Ru₂VZn (space group Fm3̄m) / PBEsol / volume per atom 13 Å^3/atom
Au₃KSn₃ (space group Pmmn) / PBEsol / volume per atom 24 Å^3/atom; vs experiment: volume = 23.64 Å³/atom (293 K, diffraction)
Mg2AgGaSe2S2 (space group Fmm2) / HSE06 / volume per atom 24 Å^3/atom
Cr2CoNi5 (space group I4/mmm) / PBEsol (remark: doubtful) / volume per atom 11 Å^3/atom
In₂SeTe (space group P3̄m1) / MACE-MPA-0+D3(BJ) (machine-learned potential) / volume per atom 33 Å^3/atom
Ge₂Mg₃ (space group P4/mbm) / PET-OMAD-S (machine-learned potential) / volume per atom 20 Å^3/atom
BeZnS2 (space group I-42d) / PBEsol / volume per atom 17 Å^3/atom
Sn3PtS8 (space group P-3m1) / HSE06+D3 / volume per atom 22 Å^3/atom
AlPd₆Ti₅ (space group Immm) / r2SCAN / volume per atom 15 Å^3/atom
In₂Te (space group Cmcm) / PET-OMAD-S (machine-learned potential) / volume per atom 30 Å^3/atom
F₁₂Pb₃Sn (space group P4/mmm) / HSE06 / volume per atom 22 Å^3/atom
Ga₂GeO₅ (space group Pnnm) / MACE-MPA-0 (machine-learned potential) / volume per atom 13 Å^3/atom
Ag₂Co₃PdSb₆ (space group R3̄) / GAM / volume per atom 20 Å^3/atom
Sc4AlSeS2 (space group P2/m) / HISS / volume per atom 19 Å^3/atom
F₂O₆P₂Sn (space group P3̄) / r2SCAN+D3(BJ) / volume per atom 13 Å^3/atom
In₄SSe (space group Pm) / r2SCAN / volume per atom 26 Å^3/atom